Calculated properties

compound & space group & system & theory & remark & volume [Å3/atom] & measured \\
\hline
TaCoGe2Si2 & R3m & - & PBE & - & 16 & - \\
wurtzite zinc selenide & P6_3mc, no. 186 & biaxially strained by -1% in the (0001) plane & PBE & - & 23 & unstrained ZnSe (P63mc): volume = 22.39 Å³/atom (diffraction) \\
HfZrGe2O8 & I-4m2, no. 119 & - & PBEsol & - & 12 & - \\
V3InO6 & R3 & spins alternating (10-10) planes & PBE & - & 23 & - \\
Ba2ZrTiO6 & Pmm2, no. 25 & biaxially strained by +1% in the (001) plane & PET-MAD-S 1.6 (machine-learned potential) & - & 14 & - \\
ZrTi3O8 & P-4m2 & -3% uniaxial strain along [001] & PBE & - & 12 & - \\
rock-salt chromium nitride & Fm-3m, no. 225 & - & revTPSS & not the ground state; doubtful & 9 & volume = 8.92 Å³/atom (diffraction) \\
chalcostibite-type copper antimony diselenide & - & - & MACE-MPA-0 (machine-learned potential) & - & 24 & - \\